DFT results

| Compound | Symmetry | Case | measured | Functional | Remark | Workfunction [eV] |
|---|---|---|---|---|---|---|
| MnP-type IrSi | Pnma | (110) surface, d_slab = 9.8 Å | IrSi (Pnma): work function 5.08 eV (photoemission in UHV) | LDA | - | 4.93 |
| In6Mg5Sr | - | (010)-oriented film, ~7 Å thick ({110} of the parent tetragonal lattice) | - | HSE06 | - | 3.82 |
| tetragonal AgPd2Sc2 | P4/mbm | (100) surface, d_slab = 3.7 Å | - | HSE06 | - | 3.81 |
| BaY4In5 | P4/mmm | (110) surface, 5.3 Å film | - | r2SCAN+SOC | - | 3.27 |
| tetragonal B2Fe2N3Y3 | I4/mmm | (100) surface, d_slab = 3.4 Å | - | LDA | - | 2.84 |
| orthorhombic Al2GeLa2 | Cmcm | (100) surface, d_slab = 6.1 Å | - | PBEsol | doubtful: the cells may differ in a second way, such as a distortion that only some of them made, so their differences needn't come from the stated change | 3.27 |
| orthorhombic AlNi2Pt3 | Cmmm | (010) surface, d_slab = 11.6 Å | - | r2SCAN | doubtful | 5.06 |
| BaMg2 | P63/mmc | (10-10) surface, 11.3 Å film | - | PBEsol | - | 2.47 |